Comparing methods with experiment: volume

VMn (Pm-3m): experiment: 12.19 Å³/atom (diffraction) | calculated: SCAN 11.59 Å³/atom; LDA 11.12 Å³/atom; OFR2 11.51 Å³/atom; PBE 11.92 Å³/atom; PBEsol 11.42 Å³/atom
InAlCl4 (Pnma): experiment: 29.78 Å³/atom (298 K, diffraction) | calculated: r2SCAN 29.77 Å³/atom; HSEsol 29.18 Å³/atom; r²SCAN+rVV10 28.18 Å³/atom
C18H24O2 (P-1): experiment: 8.66 Å³/atom (233 K, diffraction) | calculated: r²SCAN+rVV10 8.02 Å³/atom
alpha-MnMoO4: experiment: 14.23 Å³/atom (diffraction) | calculated: PBE 14.45 Å³/atom; B3LYP 14.79 Å³/atom; revTPSS 14.2 Å³/atom; HSE06 14.45 Å³/atom; PBE0 14.44 Å³/atom
K4Fe3F12 (R-3m): experiment: 14.18 Å³/atom (296 K, diffraction) | calculated: PBE 14.85 Å³/atom; HSE06 14.46 Å³/atom; r²SCAN+U 14.02 Å³/atom
C6H6As2Cl4N2 (P-1): experiment: 15.34 Å³/atom (293 K, diffraction) | calculated: r²SCAN+rVV10 14.49 Å³/atom
TlNiO3 (P21/c): experiment: 10.66 Å³/atom (diffraction) | calculated: r²SCAN+U 10.73 Å³/atom
Tl2MnGeTe4 (I-42m): experiment: 30.70 Å³/atom (175 K, diffraction) | calculated: r2SCAN 32.17 Å³/atom; PBE 32.44 Å³/atom; HSE06 32.31 Å³/atom; SevenNet-0 (machine-learned potential) 32.52 Å³/atom; PBEsol 29.36 Å³/atom
C24H24I2S2Si2 (P-1): experiment: 12.04 Å³/atom (293 K, diffraction) | calculated: r²SCAN+rVV10 11.47 Å³/atom
β-MgSO4: experiment: 11.30 Å³/atom (4 K, diffraction) | calculated: MACE-MPA-0 (machine-learned potential) 11.72 Å³/atom; r2SCAN 11.36 Å³/atom; r²SCAN+rVV10 11.19 Å³/atom; PBEsol 11.37 Å³/atom; PBE0 11.5 Å³/atom
V6C5 (P3112): experiment: 9.79 Å³/atom (diffraction) | calculated: r2SCAN 9.7 Å³/atom; PBEsol 9.49 Å³/atom
C9H4Cl3IO (P-1): experiment: 15.76 Å³/atom (296 K, diffraction) | calculated: r²SCAN+rVV10 14.72 Å³/atom; rVV10 14.74 Å³/atom; r²SCAN+D3(BJ)-ATM 15.17 Å³/atom; r²SCAN+D3(BJ) 15 Å³/atom
C3H9Br2N (P21/c): experiment: 11.78 Å³/atom (296 K, diffraction) | calculated: r²SCAN+rVV10 10.99 Å³/atom
fcc Rh: experiment: 13.75 Å³/atom (diffraction) | calculated: PBE0 13.5 Å³/atom; PBE+rVV10L 13.88 Å³/atom; PBEsol 13.51 Å³/atom; r2SCAN 13.77 Å³/atom; LDA 13.28 Å³/atom
Gd5Si4 (Pnma): experiment: 23.65 Å³/atom (diffraction); 23.73 Å³/atom (298 K, diffraction); 23.71 Å³/atom (293 K, diffraction) | calculated: r2SCAN 24.01 Å³/atom
Ba4OCl6 (P63mc): experiment: 29.31 Å³/atom (diffraction) | calculated: r²SCAN+rVV10 29.29 Å³/atom; HSE06 30.2 Å³/atom; r2SCAN 30.01 Å³/atom